Calculated properties

According to r2SCAN meta-GGA, tetragonal HgCaF4 [No. 129] ((2+2) SL) (remark: doubtful) has a hole mass (harmonic mean over directions) of 3.875 m_e.
At the WC level, hexagonal Ga2CuAuO4 [No. 187] (remark: doubtful: the gap is so narrow that the bands may be inverted) shows a hole mass (harmonic mean over directions) of 0.483 m_e.
Measurements on CrCa2SbO6 (P21/c) find an ordered moment of 2.6 μB (for Cr, low-temperature neutron powder diffraction). At the HSE06 hybrid DFT level, monoclinic CrCa2SbO6 [No. 12] shows a hole mass (harmonic mean over directions) of 2.169 m_e and a largest spin moment on one atom of 2.591 μB.
According to DFT (PBEsol), monoclinic Zn2Sb2O7 [No. 12] has a hole mass (harmonic mean over directions) of 2.675 m_e, a shear modulus (Hill average) of 25.85 GPa, a Young's modulus (Hill average) of 69.59 GPa, a Poisson's ratio (Hill average) of 0.346 and a longitudinal speed of sound in a polycrystal of 4.633 km/s.
According to TPSS, tetragonal Rb2AsCl5 [No. 107] (remark: doubtful) has a hole mass (harmonic mean over directions) of 2.909 m_e.
At the HLE17 level, monoclinic SnKH [No. 11] shows a hole mass (harmonic mean over directions) of 0.676 m_e.
According to r2SCAN meta-GGA, monoclinic PbCaBa2S4 [No. 10] (remark: doubtful) has a hole mass (harmonic mean over directions) of 0.643 m_e.
According to DFT-LDA, monoclinic PbCaSr2S4 [No. 10] has a hole mass (harmonic mean over directions) of 0.526 m_e.